As measured, bulk Ta2O5 (Amm2) has a band gap of 4.0 eV (powder, diffuse reflectance). We ran r2SCAN on an orthorhombic Ta2O5(010) slab in Cmmm, orthorhombic (19.5 Å thick layer) and found that its theoretical smallest valence-to-conduction band gap at the same k-point is 2.378 eV. Measurements on bulk Ga0.5In0.5As (alloy, F-43m) find a band gap of 0.75 eV. When the (100) surface of InGaAs2 in Pmn21 (8.3 Å film) is calculated with HSEsol, the theoretical smallest valence-to-conduction band gap at the same k-point is 1.677 eV. When a monoclinic Sn2Ge3SeTe4(010) slab in Cm, monoclinic (4.2 Å thick layer) is calculated with HSE06 (remark: doubtful: the k-mesh, or the interpolation on it, may be too coarse), the theoretical smallest valence-to-conduction band gap at the same k-point is 1.313 eV. When a two-dimensional structure of trigonal InGaSeTe in P3m1, trigonal (3L) is calculated with LDA, the theoretical smallest valence-to-conduction band gap at the same k-point is 0.262 eV. When Sc2AlN3 in P-3m1 is calculated with MS2, the theoretical smallest valence-to-conduction band gap at the same k-point is 2.204 eV. We ran HSE06 on the (11-20) surface of CdHgZnSe3 in P3m1 (8.6 Å film) and found that its theoretical smallest valence-to-conduction band gap at the same k-point is 1.922 eV. When bulk InGaO3 (β-Ga2O3 type, C2/m) is measured, the band gap is 3.3 eV (approximate). When an InGaO3 II(10-10) slab (5.8 Å thick layer) is calculated with PBEsol+D3(BJ), the theoretical smallest valence-to-conduction band gap at the same k-point is 1.340 eV. Experiment gives bulk InSe (rhombohedral, R3m) a smallest direct gap of 1.35 eV. When a two-dimensional structure of γ-InSe in R3m, rhombohedral (2L) is calculated with PBE0@PBE, the theoretical smallest valence-to-conduction band gap at the same k-point is 2.293 eV. We ran LDA on rhombohedral Sb2Se2Te in R3m, rhombohedral and found that its theoretical smallest valence-to-conduction band gap at the same k-point is 0.450 eV. Experimentally, bulk ZnSnAs2 (I-42d) has a band gap of 0.7 eV. When a chalcopyrite ZnSnAs2(110) slab (4.1 Å thick layer) is calculated with PW91, the theoretical smallest valence-to-conduction band gap at the same k-point is 1.256 eV. As measured, GeSe (Pnma) has a smallest direct gap of 1.52 eV (nanostructure, 4 layers, diffuse reflectance). We ran PBE on a two-dimensional structure of α-GeSe (1-layer) and found that its theoretical smallest valence-to-conduction band gap at the same k-point is 1.110 eV. We ran PBEsol on layered LiCoO2 and found that its theoretical smallest valence-to-conduction band gap at the same k-point is 0.948 eV.